Computed values

| crystal | symmetry | case | functional | remark | result | measured |
|---|---|---|---|---|---|---|
| Co2 P1 | Fm-3m, No. 225 | - | the RPA on formation and cohesion (on r²SCAN's orbitals) | from ferromagnetic hcp Co | compound formation energy from RPA total energies -0.41 eV per atom | Co2 P1 (Pnma): formation enthalpy -44.8 kcal/mol (298 K) |
| I4 K2 Zn1 | P2_1, No. 4 | - | r²SCAN+rVV10 | - | E_form -1.27 eV per atom | - |
| O4 Tl3 V1 | P6_3, No. 173 | - | r²SCAN+rVV10 | - | mean atomic volume 19.4 Å3/atom | - |
| Bi3 Fe1 O6 | Cmc2_1, No. 36 | - | r²SCAN+U | - | mean atomic volume 15.4 Å3/atom | - |
| Si3 Ti5 | I4/mcm, No. 140 | - | r2SCAN | - | mean atomic volume 15.2 Å3/atom | Si3 Ti5 (P63/mcm): volume 15.57 Å³/atom (diffraction) |
| Co1 Fe3 | P4/mmm, No. 123 | - | r²SCAN+DMFT at 600 K with a fixed double counting, paramagnetic, with an assumed rate for phonons | - | ρ_DMFT(600 K) 69 uOhm cm; DMFT thermopower in the paramagnetic state at 600 K -1 uV/K | - |
| Bi2 Ca1 Mg2 | P-3m1, No. 164 | - | HSE06 | - | calculated minimum direct band gap 1.06 eV; calculated Eg (with SOC) 0.45 eV; theoretical density 5.59 g/cm³; energy relative to competing phases -88 meV per atom | density 5.8 g/cm³ (Al2CaSi2 type, direct density measurement) |
| As1 Ge5 Hg1 Sb1 Si2 | C2, No. 5 | - | r²SCAN with the gap of HSE06, with independent particles | - | extinction coefficient κ of the film at a wavelength of 365 nm 1.86; refractive index n of the film at 365 nm 3.87 | - |
| Cl1 Ga1 Hf3 In1 N3 Se1 | P-3, No. 147 | wavelength: 633, thickness: 10 | r²SCAN+rVV10 | - | reflectivity difference ΔR between polarisations at λ = 633 nm 45 points | - |
| K3PtAu3 | Cmcm | - | r2SCAN | - | width of the hyperbolic energy window 0.00 eV; C*ab 10; L* 73; color coordinate a* -3; b* 9; smallest principal plasma frequency ħω_p 1.72 eV | - |
| Ni1 O3 Pt1 | C2/m, No. 12 | - | Boltzmann equation in r²SCAN+U | - | coherence fraction κC/κL at room temperature (r2SCAN+U, BTE) 1.94 %; mean phonon Γ/ω at room temperature (r2SCAN+U BTE) 1.41 % | - |
| beta-Ge3N4 | - | - | r2SCAN | - | phononic thermal conductivity κph parallel to the crystallographic a axis at room temperature from the BTE at the r2SCAN level 38.96 W/mK; κph(300 K) parallel to b from the Peierls–Boltzmann equation at the r²SCAN level 38.96 W/mK; c-axis lattice thermal conductivity at room temperature from the Boltzmann transport equation with r2SCAN 104.31 W/mK; Λ50 at room temperature (phonon BTE, r2SCAN) 92.0 nm; isotopically pure average lattice thermal conductivity at room temperature (r2SCAN, BTE) 70.32 W/mK; four-phonon scattering fraction for heat-carrying modes at room temperature from the Boltzmann transport equation with r2SCAN 6.0 % | - |
| antifluorite Ir2P | - | (100) slab | PBEsol | - | WF 5.17 eV | - |
| Bi1 Se4 Y2 | Imma, No. 74 | (011) slab | r2SCAN | - | E_vac − E_VBM 4.21 eV | - |
| ZnGaAlGeN4 | Pc | (210) surface | r2SCAN | - | specific surface energy 2.03 J/m² | - |
| Cd3 K1 Na1 O6 Pb1 | P3_112, No. 151 | - | r2SCAN | - | theoretical density 7.08 g/cm³; energy relative to competing phases 35 meV per atom; cohesive energy 3.41 eV per atom | - |
| Y2O2Se | I4/mmm | - | r2SCAN | - | E_form -3.38 eV per atom | - |
| Lu3Ga2Al3O12 garnet | - | - | r2SCAN | - | K0 190 GPa | - |
| SnSi2O6 | C2/c | - | r2SCAN | without LO-TO splitting | top zone-centre optical mode 1121 cm⁻¹ | - |
| rocksalt NaF | - | - | HSE06 | - | calculated band gap Eg 8.64 eV | band gap 11.5 eV |
| Ge1 O8 Ti3 | P-4m2, No. 115 | - | a calculation of effective masses (r²SCAN on HSE06's structure, without spin-orbit coupling) | or more | heaviest principal electron mass 50 mₑ | - |
| Bi1 La2 Na1 Se1 Te1 | P-3m1, No. 164 | - | rev-vdW-DF2 | - | E_form -1.40 eV per atom | - |
| Cl4 Cu7 S3 | R3, No. 146 | - | r²SCAN, for the best-conducting or the mean polarisation | - | lowest plasmon energy for the most conductive or the average polarisation 1.69 eV | - |
| rocksaline MgMoN2 | - | - | HSE06 | - | E_form -0.94 eV per atom | - |